DFT-PBEsol run on AgCu2AsTe4 in I-42m, -0.8% biaxial strain in the (001) plane finished: volume = 27.1 A^3/atom
DFT-HSE06 run on Zn3Mg3S2TeSe3 in Cm finished: volume = 24.5 A^3/atom
DFT-PBEsol run on TiNb2Rh3 in P4/mmm finished: volume = 15.0 A^3/atom
TPSSh run on h-BN-type magnesium oxide finished: volume = 11.1 A^3/atom [lab value: MgO (Fm-3m): volume 9.28 Å³/atom (77 K, diffraction)]
DFT (LDA) run on CuLaO2 in Pmma finished: volume = 15.2 A^3/atom [lab value: CuLaO2 (R-3m): volume 18.10 Å³/atom (diffraction)]
DFT-r2SCAN run on Hg3CdTe4 in P-4m2 finished: volume = 35.5 A^3/atom
DFT-PBEsol run on Ba2AuCuAl6 in R-3m finished: volume = 22.9 A^3/atom
DFT (LDA) run on YSc2InN in P4/mmm, -0.75% uniaxial strain along [110] finished: volume = 18.1 A^3/atom
HISS run on B5N2As2Sb in R3m finished: volume = 11.2 A^3/atom
DFT-HSE06 run on Ti2FeIr2CuGa2 in P-4m2 finished: volume = 13.6 A^3/atom
TM run on Ir2HfSc2 in P-3m1 finished: volume = 19.5 A^3/atom
PET-OMAD-S (machine-learned potential) run on In2Ga3Sb5 in R3m finished: volume = 30.9 A^3/atom
GFN1-xTB (tight binding) run on Al5GaAs6 in P-4m2 finished: volume = 22.1 A^3/atom
DFT-PBEsol run on Ag2Ca3Si in P4/mmm finished: volume = 23.3 A^3/atom
DFT-HSE06 run on NaZnP in P63/mmc finished: volume = 20.3 A^3/atom
DFT-r2SCAN run on InCuPd2 in I4/mmm finished: volume = 15.2 A^3/atom
DFT-r2SCAN run on WNi in Cmcm finished: volume = 13.0 A^3/atom
DFT (LDA) run on CdIn2Te4 in I4/m finished: volume = 33.3 A^3/atom [lab value: CdIn2Te4 (I-4): volume 34.10 Å³/atom (diffraction)]
HSE12s run on Sn2Cu2Ni in P-6m2 finished: volume = 16.4 A^3/atom
DFT-r2SCAN run on Ga3AlCu2O8 in R-3m finished: volume = 10.1 A^3/atom
DFT-PBEsol run on In3Ga2As4Sb in R3m, +2% biaxial strain in the (0001) plane finished: volume = 28.0 A^3/atom
DFT-PBEsol run on Mo2W4HfTa in P-4m2 finished: volume = 16.2 A^3/atom
DFT-r2SCAN run on ScNiGa in P63/mmc finished: volume = 15.5 A^3/atom
PET-OMAD-S (machine-learned potential) run on Rh2TiHf3 in P4mm finished: volume = 17.4 A^3/atom